Simulation summary

Compound  Symmetry  System  Theory  Remark  ω_max(Γ) [cm^-1]  expt.
2H-WS2  P63/mmc  -  HSE06+D3  without LO-TO splitting  460  highest zone-centre phonon = 438 cm⁻¹ (at 300 K, by infrared reflectance, on a pressed pellet)
WZ indium monophosphide  -  applied [11-20]–[0001] shear of +3%  DFT (r2SCAN)  without LO-TO splitting  332  unstrained InP (zincblende, F-43m): highest zone-centre phonon = 308.2 cm⁻¹ (4.2 K, quoted from earlier work)
Ga2AlB2As5  No. 8  -  MACE-MPA-0 (machine-learned potential)  without LO-TO splitting  434  -
ZnBiI  No. 63  at the lattice parameters of ZnSbI  DFT-LDA  without LO-TO splitting  213  -
Ag2InGaSSe3  P1  -  DFT (PBEsol)  without LO-TO splitting  320  -
In2GaP3  No. 156  -  MACE-MPA-0 (machine-learned potential)  without LO-TO splitting  344  -
InGa3PSb3  No. 25  at the lattice parameters of InAl3PSb3  PET-OMat-S (machine-learned potential)  without LO-TO splitting  287  -
KB2NbO6  R-3  -  SevenNet-l3i5 (machine-learned potential)  without LO-TO splitting  1174  -
lanthanum zirconium oxide  No. 12  -  DFT (PBEsol)  without LO-TO splitting  773  -
hafnium zirconate  No. 59  applied [010]–[100] shear of +0.75%  DFT (PBEsol)  without LO-TO splitting  657  -
Ag2CuSiSSe3  No. 8  at the lattice parameters of Ag2CdSiSSe3  PET-OMat-S (machine-learned potential)  without LO-TO splitting  401  -
Ba2CuO3  No. 71  -  HSE03  without LO-TO splitting  461  -
BaCa2MgSi2O8  No. 147  -  hybrid DFT (HSE06)  without LO-TO splitting  1014  -
Hf2AlN MAX phase  P63/mmc  -  MACE-MPA-0 (machine-learned potential)  without LO-TO splitting  388  -
CdZn3Se4  No. 160  +1.2% (11-20) biaxial strain  hybrid DFT (HSE06)  without LO-TO splitting  230  -
CsScCdBr6  No. 149  -  DFT (r2SCAN)  without LO-TO splitting  253  -
T′-lanthanum copper oxide  -  -  DFT (PBEsol)  without LO-TO splitting  484  La2CuO4 (Cmce): highest zone-centre phonon = 684 cm⁻¹ (10 K, infrared reflectance with Kramers-Kronig analysis)
AuCd-type MoIr  -  -  hybrid DFT (HSE06)  without LO-TO splitting  226  -
Pb3PtS7Te  No. 160  at the lattice parameters of Sn3PtS7Te  DFT (PBEsol)  doubtful: differences from other cells or methods may come from unequal k-meshes, smearings or other settings; without LO-TO splitting  309  -
NaBiTe2  R-3m  -  DFT (PBEsol)  without LO-TO splitting  142  -
NaGeNO  No. 59  -  DFT (r2SCAN)  without LO-TO splitting  695  -
wolframite-type NiMoO4  P2/c  -  HSEsol  not the ground state; without LO-TO splitting  908  highest zone-centre phonon = 852 cm⁻¹ (polycrystal, 295 K, Raman spectroscopy)
MgGa2SnN4  No. 25  -  DFT-LDA  without LO-TO splitting  698  -
Zn3HgSn8  Pm-3m  -  DFT (r2SCAN)  without LO-TO splitting  136  -
ScZr2MgN  P4/mmm  -  DFT (r2SCAN)  without LO-TO splitting  515  -
ScGa2Al2N5  R3m  -  DFT (PBEsol)  without LO-TO splitting  782  -
rock salt gallium mononitride  No. 225  +4.5% (110) biaxial strain, out-of-plane dimension fixed  hybrid DFT (HSE06)  without LO-TO splitting  168  unstrained GaN (F-43m): highest zone-centre phonon = 552 cm⁻¹
Zn2SSe  No. 122  +1% (110) biaxial strain, out-of-plane dimension fixed  hybrid DFT (HSE06)  without LO-TO splitting  297  -
Ge7C  Amm2  +1.6% biaxial strain in the (001) plane  PET-MAD-S 1.6 (machine-learned potential)  without LO-TO splitting  533  -
MgCd2ZnSSe3  No. 6  -  hybrid DFT (HSE06)  without LO-TO splitting  303  -
MgHg2ZnS4  No. 121  -  hybrid DFT (HSE06)  without LO-TO splitting  331  -
Ta4Mo  No. 166  uniaxial strain ε = +1.5% along [11-20]  DFT (PBEsol)  without LO-TO splitting  207  -